Computed values

r2SCAN+rVV10 run on ScI2Cl in C2/m, No. 12 finished: V/N = 35.5 Å³/atom
r2SCAN run on HfTi3 intermetallic in P6/mmm, No. 191 finished: V/N = 18.7 Å³/atom
r2SCAN run on Bi2Ru2O7 pyrochlore finished: V/N = 12.5 Å³/atom
r2SCAN run on lanthanum titanium nitride (La2TiN3) in C2/c, No. 15 finished: V/N = 16.1 Å³/atom
HSE06 run on cadmium zinc selenide (CdZn7Se8) in F-43m, No. 216 finished: V/N = 23.9 Å³/atom
HSE06 run on Co2SiO4 in Imma, No. 74 finished: V/N = 9.9 Å³/atom [observed: volume 9.87 Å³/atom (diffraction)]
HSE06 run on Na2CoGaO4 in P21 finished: V/N = 13.3 Å³/atom
r2SCAN run on FeCoAl intermetallic in P3m1, No. 156 finished: V/N = 11.6 Å³/atom
r2SCAN+rVV10 run on La3SiSb in Pnma finished: V/N = 32.4 Å³/atom
r2SCAN run on ZrAsTe in Immm, No. 71 finished: V/N = 24.1 Å³/atom
r2SCAN run on Pr5Sn3 intermetallic in P6_3/mcm, No. 193, non-spin-polarized finished: V/N = 33.0 Å³/atom
r2SCAN+rVV10 run on rhombohedral perovskite BiAlO3 finished: V/N = 11.0 Å³/atom